DFT (PBEsol) predicts that RbMnC3N3 (Fm-3m) (on the lattice of CsMnC3N3) has a calculated band-gap energy of 0.00 eV.

DFT (r2SCAN) predicts that Be8CoIrAl2 (P-4m2, #115) (+1% axial strain in the [100] direction) has a calculated band-gap energy of 0.43 eV.

hybrid DFT (HSE06) gives Pd2Ni (I4/mmm, #139) (magnetic moments reversed on every other (001) plane) a calculated band-gap energy of 0.00 eV.

hybrid DFT (HSE06) gives HfZrTi6Mn4 (I4/mmm) (at 20 GPa) a calculated band-gap energy of 0.00 eV.

LAK predicts that PdNiSn2 (P4mm, #99) (+3% isotropic strain within the (001) plane) has a calculated band-gap energy of 0.00 eV.

DD-RSH-CAM predicts that ordered Na0.5Li0.5SnCl3 (R3, #146) has a calculated band-gap energy of 4.87 eV.

DFT (r2SCAN) gives HfB12 (Fm-3m, #225) a calculated band-gap energy of 0.00 eV.

DD-RSH-CAM predicts that CS2 (Pnma, #62) (at 2 GPa) has a calculated band-gap energy of 4.57 eV.

MS-B86bl predicts that W3Ru2 (R-3m, #166) has a calculated band-gap energy of 0.00 eV.

r2SCAN+rVV10 predicts that Sn2ZrSe5Te (P3m1, #156) (at the lattice parameters of Sn2TiSe5Te) has a calculated band-gap energy of 0.00 eV.

HISS gives La2Mg6SiGe (Amm2) a calculated band-gap energy of 0.00 eV.

HSEsol gives NbTe4 (P4/mcc) (+2.25% uniaxial strain along [001]) a calculated band-gap energy of 0.00 eV. In experiments on unstrained NbTe4 (P4/mcc), the band gap is 0 eV (metallic, no gap).

HSE06@PBE predicts that beta-GaN (-2.4% axial strain in the [110] direction) has a calculated band-gap energy of 2.98 eV. As measured, unstrained GaN (zincblende, F-43m) has a band gap of 3.3 eV (direct).

DFT (r2SCAN) gives Ag2ZnGa2S5 (Cm) (-1.5% biaxial strain in the (001) plane) a calculated band-gap energy of 1.03 eV.

DFT (r2SCAN) gives RbLiZnTe2 (I-4m2, #119) a calculated band-gap energy of 2.05 eV.

hybrid DFT (HSE06) predicts that Mg3ZnPb2S4Se2 (P1) (+1.5% biaxial strain in the (001) plane, other dimensions held) has a calculated band-gap energy of 2.63 eV.

SCC-DFTB+LJ (tight binding) predicts that C40H24S2 (P-1, #2) (at 3 GPa) has a calculated band-gap energy of 0.91 eV. When C40H24S2 (P-1) is measured, the optical gap is 1.81 eV (film, UV-vis absorption onset).

MVS gives Co2HfSi2 (I4/mmm, #139) (+1% axial strain in the [110] direction) a calculated band-gap energy of 0.00 eV.

DFT (PBEsol) predicts that BeCdSnO4 (P-42c) has a calculated band-gap energy of 0.95 eV.

GW (G0W0 from LDA) gives rorisite (CaFCl) (+2.4% biaxial strain parallel to (001), zero out-of-plane strain) a calculated band-gap energy of 8.60 eV.

hybrid DFT (HSE06) predicts that Rb2CuBr7 (I4/mmm, #139) has a calculated band-gap energy of 1.31 eV.

HSE06@PBE gives KH2PO3S (Cm, #8) (+3% isotropic strain within the (001) plane) a calculated band-gap energy of 5.79 eV.

rVV10 gives ScPb2TaO6 (P4/mbm) (-3% uniaxial strain along [100]) a calculated band-gap energy of 1.89 eV.

DFT (PBEsol) gives Ti2Zr2O (P4/mmm, #123) (+1.6% biaxial strain parallel to (110), zero out-of-plane strain) a calculated band-gap energy of 0.00 eV.

HISS gives Fe2RuB3 (R32) a calculated band-gap energy of 0.00 eV.

PBEsol+D3(BJ) predicts that Zn3Hg3S4Te2 (P3m1, #156) has a calculated band-gap energy of 0.00 eV.

hybrid DFT (HSE06) gives MgAl2Se4 (Ima2, #46) (ordered variant in C2) a calculated band-gap energy of 2.50 eV.

hybrid DFT (HSE06) gives Ag4SiGeS6 (Cm) a calculated band-gap energy of 1.95 eV.

hybrid DFT (HSE06) predicts that cubic perovskite BaBiO3 (at 4 GPa) has a calculated band-gap energy of 0.00 eV.

r2SCAN50 predicts that Hf2SnSSe5 (P3m1) has a calculated band-gap energy of 3.20 eV.

hybrid DFT (HSE06) predicts that CdLa2MnO6 (R-3) has a calculated band-gap energy of 3.53 eV.

HISS gives Pt2Pd3Si4 (P3m1, #156) a calculated band-gap energy of 0.00 eV.